Q: What does HSE06 give for SrNbNO₂ [P4mm] (on the lattice of BaNbNO2)?
A: The calculated bandgap energy is 2.79 eV.
When unstrained SrNbNO2 (alloy, I4/mcm) is measured, the band gap is 1.9 eV (optical absorption edge).

Q: What does SevenNet-0 (machine-learned potential) give for CuAlSSe [Cc]?
A: The average volume per atom is 20.4 Å3/atom.

Q: What does r2SCAN give for SrPb₄Se₂S₃ [Immm]?
A: The formation energy is -1.02 eV atom⁻¹.

Q: What does optB88-vdW give for W₃Pt₆CoCu₂ [Cmmm] (remark: doubtful: it includes the strain energy of another functional's geometry)?
A: The enthalpy of mixing ΔH_mix from the P4/mmm end members WPt₂Cu and WPt₂Co is 17.91 meV atom⁻¹.

Q: What does HISS give for CsYIn₂BrCl₅ [P1]?
A: The me* is 0.93 m_e.

Task: estimate the PET-OMAD-S (machine-learned potential) result for SrPtZn₂Si [I4mm].
Answer: bulk modulus B0 83 GPa

Task: estimate the AM05 result for AgScGeS₄ [I4̄].
Answer: average volume per atom 24.7 Å3/atom

Q: What does PET-OMAD-S (machine-learned potential) give for BaAgZn2 [R-3m]?
A: The bulk modulus B0 is 41 GPa.

Task: estimate the optB88-vdW result for VTaGe₄ [C2/m] (at 5 GPa).
Answer: N(E) within ~0.2 eV of EF 0.381 states/eV per atom

Task: estimate the N12 result for SrAuAs [P6₃/mmc].
Answer: average volume per atom 24.1 Å3/atom

Q: What does PET-OMat-S (machine-learned potential) give for Ba₂InO₃Br [P4/nmm] (-1% biaxial strain in the (001) plane)?
A: The strain energy Es is 1.755 meV atom⁻¹ and the average in-plane stress (tensile positive) is -1.398 GPa.

Task: estimate the PBEsol result for SrPtSi3 [I4mm].
Answer: lowest optical phonon frequency at Γ (imaginary shown as negative) 121.2 cm^-1, basal-plane ρe-ph at 300 K 18.67 μΩ-cm, c-axis resistivity due to electron-phonon scattering at 300 K 27.99 μΩ-cm, electron-phonon interaction constant lambda 0.447 and conduction-electron mean free path at 300 K 8.371 nm

Task: estimate the SevenNet-l3i5 (machine-learned potential) result for Co₂FeAl [Fm3̄m] (-2.4% uniaxial strain along [001]).
Answer: lowest optical phonon frequency at Γ (imaginary shown as negative) 188.9 cm^-1

Q: What does LDA give for Mo2Ru2CoIrSi6 [Fmm2]?
A: The N(E) within ~0.4 eV of EF is 0.453 states/eV per atom.

Task: estimate the PBEsol+DMFT result for YTi₂Ru₃ [P4/mmm].
Answer: largest long-lived d-shell local moment in the paramagnetic state 0.023 Bohr magnetons, maximum instantaneous local moment of a d shell 1.547 Bohr magnetons and quasiparticle mass enhancement 1.103

Q: What does HSE06 give for VSb₂ [I4/mcm]?
A: The lowest optical phonon frequency at Γ (imaginary shown as negative) is 117.3 cm^-1.

Task: estimate the MACE-MPA-0 (machine-learned potential) result for Pd₆Ge₂Si [P6̄].
Answer: formation energy -0.59 eV atom⁻¹

Q: What does AM05+U+SOC give for BaMn₂As₂O [P4/mmm]?
A: The N(E) within ~0.4 eV of EF is 0.395 states/eV per atom, the max. atomic spin moment ms is 4.101 Bohr magnetons and the maximum absolute site-resolved orbital moment m_orb is 0.001 Bohr magnetons.

Task: estimate the PBEsol result for ScAlN2 [P3m1] (-2.25% uniaxial strain along [11-20]) (remark: without LO-TO splitting).
Answer: top zone-centre optical mode 672 cm^-1

Q: What does TM give for Ca₂NiSbO₆ [Fm3̄m]?
A: The formation energy is -2.01 eV atom⁻¹.

Task: estimate the PBEsol result for SrZn3 [R-3m].
Answer: bulk resistivity at room temperature 16.9 μΩ-cm

Q: What does HSE06 give for Cd₂SnSiP₄ [I4̄] (+1.2% biaxial strain in the (110) plane)?
A: The calculated direct gap Eg,dir is 1.871 eV.

Q: What does r2SCAN give for Ti6PdPt [Pm-3]?
A: The average volume per atom is 15.9 Å3/atom.

Q: What does r2SCAN give for Zn₃CoN [P4/mmm] (+1% uniaxial strain along [001])?
A: The calculated bandgap energy is 0.00 eV.